First-principles data

Q: What does DFT (PBEsol) give for RhRu<sub>2</sub>LuB<sub>2</sub> (space group No. 65) (remark: without LO-TO splitting)?
A: The highest Γ-point phonon frequency is 647 cm⁻¹.

Q: What does PET-OMat-S+D3(BJ) (machine-learned potential) give for MoSiGe (space group No. 153) (remark: without LO-TO splitting)?
A: The highest Γ-point phonon frequency is 367 cm⁻¹.

Q: What does hybrid DFT (HSE06) give for Au2CdSnS3Se (space group Cm)?
A: The formation energy from the elements is -0.29 eV/atom.

Task: estimate the PET-OMat-S (machine-learned potential) result for InCu<sub>2</sub>Ta (space group No. 225) (+3% (110) biaxial strain, out-of-plane dimension fixed) (remark: without LO-TO splitting).
Answer: highest Γ-point phonon frequency 164 cm⁻¹

Q: What does DFT (r2SCAN) give for Lu<sub>4</sub>Sr<sub>3</sub>O<sub>9</sub> (space group No. 146)?
A: The cell volume per atom is 15.3 Å^3/atom.

Q: What does PET-OMAD-S (machine-learned potential) give for Ta2GaSi (space group R3m) (remark: doubtful: it relaxed to a cell whose proportions differ from the given one's by over 8%)?
A: The Hill-averaged shear modulus G<sub>H</sub> is 76.81 GPa, the modulus of elasticity (Hill average) is 197.7 GPa, the second-order elastic constant C<sub>11</sub> is 229.6 GPa, the second-order elastic constant C<sub>12</sub> is 92.06 GPa, the second-order elastic constant C<sub>13</sub> is 135.7 GPa and the second-order elastic constant C<sub>33</sub> is 210.1 GPa.

Task: estimate the DFT (PBEsol) result for Ga<sub>2</sub>Zn<sub>2</sub>LuSr (space group No. 164).
Answer: ρλ perpendicular to the c-axis 14.78 10⁻¹⁶ Ω m², ρλ product along [001] 24.27 10⁻¹⁶ Ω m², VRH Poisson's ratio 0.207, polycrystalline P-wave velocity 4.095 km s⁻¹, isotropic aggregate V<sub>S</sub> 2.489 km s⁻¹ and θ<sub>D</sub> from the mean sound velocity 296.4 K

Task: estimate the DFT (r2SCAN) result for rhombohedral Al4C3 (space group R-3m) (-2.4% uniaxial strain along [11-20]).
Answer: cell volume per atom 11.3 Å^3/atom
Experimentally, unstrained Al4C3 (R-3m) has a volume of 11.42 Å³/atom (diffraction).

Q: What does DFT (r2SCAN) give for Ge<sub>7</sub>S<sub>3</sub>Se<sub>4</sub> (space group No. 160) (remark: doubtful: it relaxed to a cell whose proportions differ from the given one's by over 8%)?
A: The cell volume per atom is 22.8 Å^3/atom.

Task: estimate the AK13 result for AlIn<sub>2</sub>P<sub>2</sub>N (space group No. 8) (remark: doubtful).
Answer: m<sub>h</sub>* (harmonic average over directions) 0.351 m_0

Task: estimate the PBEsol+DMFT result for NiLaSi<sub>2</sub> (space group No. 166).
Answer: calculated bandgap energy 0.00 eV

Q: What does DFT (LDA) give for Hf2Zr2CN3 (space group P4/mmm)?
A: The calculated bandgap energy is 0.00 eV.

Q: What does PET-OMAD-S (machine-learned potential) give for Al<sub>2</sub>YSc<sub>2</sub>N<sub>5</sub> (space group No. 160)?
A: The formation energy from the elements is -1.63 eV/atom.

Task: estimate the HSE06+D3(BJ) result for InGeTe<sub>3</sub> (space group No. 162).
Answer: calculated smallest direct gap 0.922 eV

Task: estimate the DFT (LDA) result for ScYP<sub>2</sub> (space group No. 123).
Answer: cell volume per atom 19.7 Å^3/atom

Q: What does hybrid DFT (HSE06) give for Ga<sub>2</sub>InAl<sub>2</sub>As<sub>5</sub> (space group No. 8) (-1.2% equibiaxial strain in (010))?
A: The unit-cell parameter a is 20.94 Å, the b lattice parameter is 4.103 Å, the unit-cell edge length c is 5.696 Å, the crystal density is 4.815 g/cc, the mean nearest-neighbour (NN) spacing is 2.455 Å and the shortest center-to-vertex distance in the In coordination polyhedron is 2.591 Å.